WZ indium(III) phosphide by HSE06 → theoretical smallest direct gap 1.276 eV; vs lab value: InP (P63mc): band gap 1.42 eV (nanostructure, 300 K, photoluminescence)
wurtzite cuprous iodide by PBE → theoretical smallest direct gap 1.132 eV; vs lab value: CuI (F-43m): band gap 2.95 eV (298 K)
wurtzite BAs in P63mc, -2.4% biaxial strain in the (0001) plane by r2SCAN → theoretical smallest direct gap 2.727 eV; vs lab value: unstrained BAs (F-43m): smallest direct gap 4.12 eV (298 K, ellipsometry)
calcium carbonate in Pnma, +2.4% biaxial strain in the (001) plane, other dimensions held by HSE06@PBE → theoretical smallest direct gap 6.932 eV
Ca$_{2}$SnGeF$_{8}$ in P4mm, on the lattice of Sr2SnGeF8 by PBE0@PBE → theoretical smallest direct gap 5.812 eV
In4Ga2P3As3 in Cm, +3% biaxial strain in the (001) plane by HSE06 (remark: doubtful: the step to a band edge, which was taken from another method's bands, may not hold here) → theoretical smallest direct gap 0.687 eV
magnesium selenate in Cmcm by PBEsol → theoretical smallest direct gap 3.081 eV
ScInAl$_{2}$O$_{6}$ in Cm by HSE06 → theoretical smallest direct gap 5.323 eV
InAlAsSb in Pmm2 by PBEsol → theoretical smallest direct gap 0.182 eV
ZnSnAl$_{4}$O$_{8}$ in C2/m by PBEsol → theoretical smallest direct gap 1.391 eV
ZrSi$_{2}$O$_{6}$ in C222, -2% uniaxial strain along [010] by LDA → theoretical smallest direct gap 5.135 eV
Cd$_{3}$In$_{2}$GeO$_{8}$ in Cm, +1.5% biaxial strain in the (001) plane by revPBE+D3(BJ) → theoretical smallest direct gap 0.499 eV
PbSn3O4, sheet by BLYP+SOC → theoretical smallest direct gap 2.651 eV
MgSnZn2O4 in P-42m, at 12 GPa by WC → theoretical smallest direct gap 0.874 eV
HfGeSi$_{2}$O$_{8}$ in Imm2 by HSE06@PBE → theoretical smallest direct gap 4.572 eV
Ge3Si3N8 in Pm, -2.25% uniaxial strain along [010] by HSE06@PBE → theoretical smallest direct gap 4.928 eV